Within MACE-MPA-0 (machine-learned potential), orthorhombic Co1 Ge1 Mn4 in Cmmm is found to have a minimum optical phonon frequency ω_min at the Γ point (imaginary modes negative) of 88.72 cm^-1.
orthorhombic La1 O4 Ta1 in Cmc21 (-1.5% strain applied along the [100] axis) was studied in hybrid DFT (HSE06), where its calculated Eg^dir equals 5.156 eV.
triclinic Au1 Cu1 Mg3 Y2 in P1 was studied in DFT (r2SCAN), where its mean atomic volume equals 23.2 Å³/atom.
Within optPBE-vdW, rhombohedral O1 P1 Zr3 in R3 (ordered, space group R3, 62% unlike pairs) (remark: doubtful: it includes the strain energy of another functional's geometry) is found to have an E_rel (reference: R-3 ordering, 25% unlike pairs) of 34.10 meV atom⁻¹.
monoclinic Cr12 P7 Pr2 in Pm was studied in DFT (PBE), where its cell length a equals 9.531 Å, its lattice parameter b equals 3.704 Å, its length of lattice vector c equals 9.543 Å and its lattice angle β of the conventional cell equals 119.8 deg.
Within MACE-MPA-0 (machine-learned potential), Sn5Si10C in P3m1 is found to have a ΔHf of 0.24 eV/atom.
Within DFT (r2SCAN), monoclinic Hf2 Ir1 Si2 in C2/m (8 GPa) is found to have a cell length a of 9.906 Å, a lattice parameter b of 3.913 Å, a length of lattice vector c of 9.258 Å, a crystallographic density Dx of 12.74 g/cm^3, a mean NN distance of 2.484 Å and a minimum first-shell distance around Hf of 2.647 Å.
Rh4Co6NiRu in P-1 was studied in DFT (PBEsol), where its electronic DOS in a window of about ±0.4 eV centered on the Fermi energy equals 1.385 states/eV per atom, its spin polarization P close to the Fermi level equals -15.13 % and its maximum site-projected spin moment equals 1.735 μB.
Within HSE06+D3, C24H12 in P21/c (at 6 GPa) is found to have a mean atomic volume of 7.7 Å³/atom. In experiments on C24H12 (P21/c) at ambient pressure, the volume is 9.85 Å³/atom (diffraction).
Cu2MoCl6 in R-3 (+1.5% biaxial strain in the (0001) plane) was studied in HSE12s, where its maximum site-projected spin moment equals 1.795 μB.
Hf2Zn3Si in Fmmm was studied in DFT (PBEsol), where its minimum optical phonon frequency ω_min at the Γ point (imaginary modes negative) equals -48.18 cm^-1.
Within DFT (r2SCAN), Mo2WRu4Co in C2/m (at 5 GPa) is found to have an electronic DOS in a window of about ±0.2 eV centered on the Fermi energy of 0.807 states/eV per atom.